DFT-r2SCAN run on ordered SrInAlTe₂.₅Se₁.₅ (#1) finished: reciprocal of the direction-averaged inverse hole effective mass = 0.699 m_0, maximum zone-centre phonon frequency ω_max of the modelled cell = 355.9 cm^-1, ΔH_mix relative to SrInAlTe₄ (P4/nbm) and SrInAlSe₄ (P4/nbm) = 16.67 meV per atom
DFT-HSE06 run on ordered WGe₀.₅Si₁.₅ (#123) finished: heat of formation = -0.24 eV atom⁻¹
GW (G₀W₀@r²SCAN) run on Sr₂TaNO₃ (#63) finished: computed electronic band gap = 2.10 eV
optPBE-vdW run on Cr2Ni (Fd-3m) finished: average volume per atom = 11.8 Å³ per atom
vdW-DF3-opt2 run on Nb₃N₂ (#167) finished: average volume per atom = 12.4 Å³ per atom
DFT-PBEsol run on ordered Mg₀.₂Hg₀.₈O (#87), using the MgCd₄O₅ cell parameters finished: lowest zone-center optical phonon frequency (negative if imaginary) = 60.99 cm^-1
DFT-r2SCAN run on AlB3Sb3As (Pm) finished: a-axis length = 6.274 Å, lattice parameter b = 3.741 Å, c = 6.635 Å, crystal density = 5.327 g/cm³, average distance from each atom to its closest neighbor = 2.253 Å, cell angle beta (conventional cell) = 90.18 degrees
r²SCAN+D3(BJ) run on 2H-NbS₂, (0001) plane strained biaxially by +2.4% finished: a-axis length = 3.413 Å, c = 11.80 Å, crystal density = 4.379 g/cm³, average distance from each atom to its closest neighbor = 2.492 Å, minimum first-shell distance around Nb = 2.492 Å, largest Nb–ligand distance in the first coordination shell = 2.492 Å [expt.: unstrained NbS2 (2H, P63/mmc): a = 3.31 Å; unstrained NbS2 (hexagonal, P63/mmc): density = 4.41 g/cm³]
DFT-PBEsol run on RuO₂ (#136) (remark: without LO-TO splitting) finished: highest optical phonon frequency at Γ = 716 cm^-1 [expt.: highest zone-centre phonon = 716 cm⁻¹ (rutile, single crystal, B2g, highest of Raman-active modes only, Raman scattering)]
LAK run on Zr3FeRh2 (P4/mmm) finished: near-Fermi-level density of states (DOS, window half-width ≈ 0.2 eV) = 0.755 states/eV per atom, spin polarization ratio near the Fermi energy = 13.15 %, maximum spin magnetic moment on a single atom = 2.249 Bohr magnetons
DFT-PBEsol run on ZnAc₂O₄ (#139) finished: computed electronic band gap = 0.73 eV
DFT-PBEsol run on ordered Zn₀.₇₅Hg₀.₂₅Se (#215) finished: average κL at room temperature = 3.499 W/(m K), lattice thermal conductivity (κxx + κyy + κzz)/3 at room temperature with one isotope per element = 3.562 W/(m K)
DFT-r2SCAN run on Sc3NiCu2 (Cmmm), at 4 GPa finished: a-axis length = 4.487 Å, lattice parameter b = 13.41 Å, c = 3.168 Å, crystal density = 5.584 g/cm³, average distance from each atom to its closest neighbor = 2.718 Å, minimum first-shell distance around Ni = 2.695 Å
DFT-HSE06 run on C54 TiGe₂ finished: average volume per atom = 15.7 Å³ per atom [expt.: volume = 15.97 Å³/atom (diffraction)]
DD-r²SCANH run on K₂TlInCl₈ (#82), at 3 gigapascals finished: computed electronic band gap = 5.67 eV
DFT-PBEsol run on AgGa₄AlS₈ (#111) finished: B0 = 43 GPa
DFT-r2SCAN run on MoTiSiGe₃ (#5), biaxially strained by -2.25% in the (010) plane, cell otherwise fixed (remark: without LO-TO splitting) finished: highest optical phonon frequency at Γ = 402 cm^-1
DFT-PBEsol run on Ti3InGa2 (P4/mmm) finished: C33 = 187.4 GPa, C44 = 100.3 GPa, direction-averaged Drude plasma frequency = 4.233 eV, intraband plasma frequency ωp (E ∥ ab) = 4.858 eV, free-carrier plasma energy in the c direction = 2.562 eV, direction-averaged ρλ = 11.59 10⁻¹⁶ Ω m²
DFT-PBEsol run on ordered In₀.₂₅Al₀.₇₅As₀.₂₅Sb₀.₇₅ (#8), (001) plane strained biaxially by +2% finished: lowest zone-center optical phonon frequency (negative if imaginary) = 39.28 cm^-1
DFT-PBEsol run on HfRh₂Pd (#123) finished: elastic Debye temperature θD = 394.5 K
DFT-HSE06 run on LaZnAs (#156) (remark: doubtful: it includes the strain energy of another functional's geometry) finished: heat of formation = -0.99 eV atom⁻¹
r²SCAN+rVV10 run on Sn4As7N (R3) finished: heat of formation = 0.09 eV atom⁻¹
DFT-r2SCAN run on RuNiAgAl₂ (#107), biaxially strained by +2.25% in the (001) plane, cell otherwise fixed finished: direction-averaged Drude plasma frequency = 4.772 eV, intraband plasma frequency ωp (E ∥ ab) = 4.987 eV, free-carrier plasma energy in the c direction = 4.312 eV, direction-averaged ρλ = 13.12 10⁻¹⁶ Ω m², product of resistivity and electron mean free path in the ab plane = 11.75 10⁻¹⁶ Ω m², product of resistivity and electron mean free path along the c direction = 17.11 10⁻¹⁶ Ω m²
DFT-r2SCAN run on ordered Cs₀.₅Na₀.₅MgSb₀.₂₅As₀.₇₅ (#107), (001) plane strained biaxially by -2.4% finished: computed Eg^dir = 1.340 eV
DFT (LDA) run on MgSiO₃ (#11) finished: heat of formation = -3.11 eV atom⁻¹ [expt.: MgSiO3 (enstatite, Pbca): formation enthalpy = -1550 kJ/mol (298 K)]
DFT-PBEsol run on WMoIrPt (#47) finished: heat of formation = -0.29 eV atom⁻¹
PET-OMat-S (machine-learned potential) run on Na₂VI₃F (#71) finished: lowest zone-center optical phonon frequency (negative if imaginary) = -48.45 cm^-1
HISS+SOC run on HfTi2GeC4 (P3m1), on the lattice of HfTi2SiC4 finished: computed Eg^dir = 1.830 eV
r²SCAN+D3(BJ)-ATM run on ordered Mg₀.₇₅Cd₀.₂₅S₀.₂₅Te₀.₇₅ (#160) finished: electron band mass = 0.21 m_0
DFT-PBEsol run on CsLuTe₂ (#166) finished: lowest zone-center optical phonon frequency (negative if imaginary) = 51.14 cm^-1, relative permittivity εr (electronic contribution, averaged over directions) = 7.048, n_avg (long-wavelength limit, mean over directions) = 2.655, double refraction (ne − no) = -0.337
DFT-PBEsol run on AgGaSeTe (#24) (remark: without LO-TO splitting) finished: highest optical phonon frequency at Γ = 222 cm^-1
DFT-PBEsol run on Zr6RuIn2 (P-62m) finished: B0 = 110 GPa